First-principles data

When K2Li2Ba4Ag4Po3Te9 (Imm2, #44) is calculated with r²SCAN+rVV10, the energy of formation is -1.08 eV per atom. When MgGe4Se5 (R-3m, #166) is calculated with r²SCAN+rVV10, the volume is 21.8 Å³ per atom. When Be2ZrGeN4 (I-42m, #121) is calculated with DFT (r2SCAN), the energy of formation is -0.98 eV per atom. We ran DFT (r2SCAN) on BaGa2Al2 (I4/mmm) and found that its density is 4.89 g/cm³, its energy above competing phases is -22 meV/atom, its cohesive energy is 3.42 eV/atom and its states at Fermi level is 0.25 per eV per atom. We ran PET-MAD, on structures that it relaxed and DFT didn't on the (10-10) surface of MgCu2 (P63/mmc) (remark: on (10−10), O next to Cu and Mg, H to Cu) and found that its energy of H2O's fragments side by side by a learned potential, which relaxed the structures is -2.27 eV. When Sc2Ti5Ge2N10 (P-3m1, #164) (pH: 7) is calculated with a Pourbaix diagram (r²SCAN+rVV10, with tabulated energies of ions and oxides), the driving force to decompose in water at pH 7 and 1.23 V is 3.14 eV per atom, the share of its atoms other than O and H that dissolve or leave as gas at pH 7 and 1.23 V is 63 % and the volume of the solids with oxygen that it turns into at pH 7 and 1.23 V, over its own is 1.2. When Mg3Hf2N4 (R-3m, #166) is calculated with DFT (r2SCAN), the volume is 12.4 Å³ per atom. We ran DFT (r2SCAN) on tetragonal MnFeAs (P4/nmm) and found that its bulk modulus is 97 GPa. We ran DFT (r2SCAN) on LiMgAlF6 (P312, #149) and found that its Debye mean of the sound speeds is 4.74 km/s, its highest sound speed in any direction is 7.68 km/s, its lowest sound speed in any direction is 3.97 km/s, its acoustic impedance of a polycrystal is 23.9 MRayl and its least lattice thermal conductivity at 300 K by Cahill's model is 1.48 W/(m K). We ran PBEsol, with the gap widened to HSE06's on BaSrHgSn (P4/nmm, #129) (carriers: holes) and found that its electronic permittivity with the gap widened to HSE06's is 41.2 and its static permittivity with the gap widened to HSE06's is 64.3. When the (010) facet of MgZnSb4 (F222, #22) is calculated with r²SCAN+rVV10 (remark: may be polar), the surface energy is 0.64 J/m². We ran hybrid DFT (HSE06) on Ba3SiO (Pnma) and found that its calculated least direct gap is 0.60 eV.